[DFT (r2SCAN)] cubic RuSe2: calculated band gap = 0.5 eV [experiment: band gap = 0.9 eV]
[PBEsol+U, on the crystal relaxed again in that, with a U of 3.9 eV on Mn] Mn3O4 in I4_1/amd (remark: the highest of several in any direction): LO phonon at Γ = 672 cm⁻¹
[MS2] AsI3 in R-3: calculated least direct gap = 2.55 eV
[vdW-DF3-opt2] gamma-CuI in F-43m: bulk modulus = 44 GPa [experiment: bulk modulus = 35.5 GPa]
[HISS] TiS3 in P2_1/m, structure relaxed with r2SCAN+rVV10: calculated band gap = 1.5 eV [experiment: band gap = 1.3 eV]
[PBE+D3] BiTaO4 in Pnna: formation energy = -2.3 eV/atom
[r2SCAN+rVV10] kagome-staircase Ni3V2O8: volume = 10 Å³/atom [experiment: volume = 10.74 Å³/atom (diffraction)]
[DFT (PBE)] CeN in Fm-3m: magnetic moment = 0.2 μB/atom
[vdW-DF3-opt2] sillenite-type Bi12SiO20: bulk modulus = 63 GPa [experiment: bulk modulus = 63 GPa (powder, synchrotron X-ray diffraction under pressure)]
[LAK] Mo2N in I41/amd: spin moment of Mo = 0.00 μB
[SCAN] CeIn3 in Pm-3m: spin moment of Ce = 0.96 μB [experiment: ordered moment = 0.6 μB (for Ce, neutron scattering)]
[r2SCAN+D4] rock-salt NaH: volume = 14 Å³/atom [experiment: volume = 14.53 Å³/atom (diffraction)]
[revPBE] BaGd2CuO5 in Pnma (remark: in its own antiferromagnetic order): magnetic moment = 0.0 μB/atom
[RPBE] LiNiPO4 in Pnma (remark: without LO-TO splitting): highest zone-center phonon = 1055 cm-1
[DFT (r2SCAN)] lacunar spinel GaNb4S8: lattice constant a = 10.033 Å [experiment: a = 10.02 Å (X-ray diffraction)]
[rVV10] tetragonal TlInTe2: volume = 34 Å³/atom [experiment: volume = 32.28 Å³/atom (diffraction)]
[DFT (PBEsol)] Gd2CuO4 in I4/mmm: spin moment of Gd = 6.76 μB, spin moment of Cu = 0.00 μB
[hybrid DFT (HSE06)] A15 V3Sn in Pm-3n: calculated band gap = 0.1 eV [experiment: band gap = 0 eV (a metal, no gap)]
[PBE+U] TbMnO3 in Pnma (remark: 4f moments left out): magnetic moment = 0.8 μB/atom
[DFT (PBE)] scheelite-type SrMoO4 in I41/a: volume = 15 Å³/atom [experiment: volume = 14.64 Å³/atom (298 K, diffraction)]
[DFT (PBEsol)] ErPO4 in I4_1/amd (remark: the highest polar mode's): TO phonon at Γ = 1043 cm⁻¹
[LC-ωPBE] K2EuGeSe5 in P2_1/c, structure relaxed with r2SCAN+rVV10: calculated band gap = 6.6 eV [experiment: band gap = 1.84 eV (monoclinic)]
[r2SCAN+D3] M-type hexaferrite PbFe12O19 (remark: D3 may have made this false): magnetic moment = 0.6 μB/atom [experiment: saturation moment per atom = 0.581 μB (M-type hexagonal ferrite (magnetoplumbite), 0 K)]
[mTASK] BaAg2SnS4 in I222, r2SCAN-optimized structure: calculated least direct gap = 1.88 eV